crystal & space group & system & experiment & functional & remark & result \\
\hline
AuSbTe & No. 12 & - & - & r²SCAN+rVV10 & - & shear elastic modulus 21 GPa; Young modulus 53 GPa \\
Y2Ti3O9 & Pnma & Sc on Ti's site & - & r²SCAN, against HSE06's band edges & - & donor energy level below the bottom of the conduction band 3.09 eV; acceptor level position above E$_v$ 0.79 eV; depth of the deepest CTL from the closest band edge 0.79 eV \\
Al$_4$CoGe$_2$Lu$_2$ & No. 139 & (001) slab, without spin polarization & - & r2SCAN meta-GGA & - & workfunction 2.95 eV \\
Ga2Si2O7 & P21/c & - & - & HSE06 hybrid DFT & - & electron complexity factor (HSE06) 1; HSE06 electron effective mass along the lightest direction 0.39 mₑ; m$_e$* (HSE06, heaviest direction) 0.44 mₑ; smallest HSE06 direct gap between the first and second conduction bands near the band edge 1.89 eV; assured electron complexity factor (HSE06) 1; assured DOS mass m$_d$* for electrons from HSE06 0.40 mₑ \\
GeO$_6$Si$_2$ & No. 15 & - & - & r2SCAN meta-GGA & - & magnetic moment 0.00 μ_B/atom \\
CuGd$_2$NaS$_4$ & No. 63 & - & - & r2SCAN meta-GGA & - & density ρ 4.95 g/cc; E$_{hull}$ (compound itself excluded from the hull) 9 meV per atom; E$_{coh}$ 4.94 eV atom⁻¹ \\
CaIn$_2$ & No. 194 & - & - & r2SCAN meta-GGA & - & cell volume per atom 27.0 Å3/atom \\
N$_2$Nd$_4$S$_3$ & No. 12 & - & - & r2SCAN meta-GGA & 4f moments left out & magnetic moment 0.00 μ_B/atom \\
B$_2$CS & No. 160 & - & - & G₀W₀@r²SCAN & - & computed smallest direct gap from G0W0 with spin-orbit coupling 5.05 eV; lowest direct bandgap relative to the fundamental bandgap (one-shot GW with spin-orbit interaction) 2.17 eV \\
PaTc$_2$Tm & No. 225 & - & - & r2SCAN meta-GGA & 4f moments left out & magnetic moment 0.00 μ_B/atom \\
Mg$_2$P$_2$Sr & No. 164 & - & - & HSE06 hybrid DFT & - & computed lowest direct bandgap 2.99 eV; computed fundamental gap including spin–orbit effects 2.09 eV; density ρ 2.85 g/cc; E$_{hull}$ (compound itself excluded from the hull) -97 meV per atom \\
MgCdTe2 & P-4m2 & - & - & HSE06 hybrid DFT & - & computed lowest direct bandgap 2.31 eV; computed fundamental gap including spin–orbit effects 2.02 eV \\
Co$_7$Fe$_3$ & No. 123 & (105) slab & - & r2SCAN meta-GGA & - & workfunction 4.84 eV \\
Cl$_2$Er$_2$P & No. 164 & - & - & r²SCAN+D4 & - & K$_0$ 33 GPa \\
Ag8Hg3Sn4ReSe16 & P1 & (011) surface & - & r²SCAN+rVV10 & - & E$_{surf}$ 0.33 J m⁻² \\
O$_{12}$Tm$_4$Zr$_3$ & No. 2 & - & - & r²SCAN+rVV10 & - & formation energy -3.98 eV atom⁻¹ \\
B$_2$Pt$_{13}$ & No. 2 & F interstitial ($\mathrm{F_{i}}$) & - & r2SCAN meta-GGA & with the framework broken & single-atom fluorine binding energy in the host -0.54 eV \\
rhombohedral Al$_4$C$_3$ & - & - & - & r2SCAN meta-GGA & - & optical dielectric constant entering the Fröhlich polaron model 7.24; static relative permittivity ε$_s$ entering the polaron model 15.9; mean longitudinal optical phonon energy ħω_LO 86 meV \\
ordered GeSe$_{0.2}$S$_{0.8}$ & No. 12 & (201) slab & - & r²SCAN+rVV10 & perhaps lowered by a distortion & E$_{surf}$ 0.30 J m⁻² \\
NdO$_9$Ta$_3$ & No. 11 & - & volume 12.79 Å³/atom (diffraction) & r2SCAN meta-GGA & - & cell volume per atom 12.9 Å3/atom \\
beta'-Mo$_9$O$_{26}$ & - & - & - & r²SCANh & - & maximum local magnetic moment 0.12 Bohr magnetons; μ$_{0M}$ 0.02 T \\
Ni2Pt7 & P-31m & - & - & r2SCAN meta-GGA & - & magnetic moment 0.00 μ_B/atom \\
Mg3Se2S & Cc & - & - & r²SCAN+rVV10 & - & shear elastic modulus 18 GPa; Young modulus 49 GPa \\
La3BiO6 & Ia-3 & - & - & r2SCAN meta-GGA & - & K$_0$ 118 GPa \\
Ca2YSe3 & P-3m1 & - & - & r²SCAN+rVV10 & - & cell volume per atom 24.8 Å3/atom \\
MgZr6Sn & P-6m2 & dilute Ge solute & - & r2SCAN meta-GGA & - & enthalpy of solution of Ge -1.50 eV; heat of solution of germanium at its solubility limit 1.11 eV; V(cell with one Ge solute) − V(pristine cell) -8.4 Å³ \\
D022 NbPd$_3$ & No. 139 & - & - & r2SCAN meta-GGA & - & K$_0$ 217 GPa \\
Cu$_2$GeSTe$_3$Zn & No. 1 & neutral Cu monovacancy (VCu) & - & r2SCAN meta-GGA & - & total magnetic moment change ΔM upon vacancy formation 0.00 Bohr magnetons \\
Mg4Se3S & R3m & Br on Se's site & - & a hydrogen-like model (on r²SCAN+rVV10's band mass) & a hydrogen-like estimate & deepest defect transition level measured from the nearer of the VBM and CBM (HSE06) 0.07 eV; dopant donor level below the CBM (HSE06) 0.07 eV \\
SbTc$_2$Ti & No. 225 & (210) slab & - & r²SCAN+rVV10 & - & E$_{surf}$ 2.59 J m⁻² \\
AgLaSi$_2$ & No. 63 & (021) slab & - & DFT (PBEsol) & - & workfunction 2.75 eV \\
Co$_2$Fe & No. 139 & (102) slab & - & r2SCAN meta-GGA & - & E$_{surf}$ 2.79 J m⁻² \\